Volume: theory against experiment

EuSi2 (P6/mmm). In the lab it is 21.24 Å³/atom (diffraction). Calculations give 20.39 Å³/atom with DFT (r2SCAN).

NaSi (C2/c). Experiment gives 24.23 Å³/atom (293 K, diffraction). Calculations give 23.01 Å³/atom with DFT (PBEsol), 24.25 Å³/atom with DFT (PBE) and 23.67 Å³/atom with DFT (r2SCAN).

CNSF5 (Pnma). Experiment gives 14.56 Å³/atom (diffraction). Calculations give 13.26 Å³/atom with r2SCAN+rVV10.

C2H8B2F6LiNO (Cmcm). Measurements give 9.37 Å³/atom (100 K, diffraction). Calculations give 8.98 Å³/atom with r2SCAN+rVV10.

Cd(C4H3N2Cl)2(SCN)2 (P-1). Experiment gives 15.03 Å³/atom (293 K, diffraction). Calculations give 14.26 Å³/atom with r2SCAN+rVV10.

NbO(PO4) (P4/n). Experiment gives 11.97 Å³/atom (298 K, diffraction). Calculations give 12.08 Å³/atom with r2SCAN+U, 12.08 Å³/atom with DFT (r2SCAN) and 12.07 Å³/atom with rev-vdW-DF2.

C4H4AgN3O2 (Pca21). In the lab it is 10.76 Å³/atom (294 K, diffraction). Calculations give 10.06 Å³/atom with r2SCAN+rVV10.

MgV2O6 (C2/m). Experiment gives 11.28 Å³/atom (diffraction). Calculations give 10.47 Å³/atom with DFT-LDA, 13.22 Å³/atom with PBE0 and 13.17 Å³/atom with DFT (PBEsol).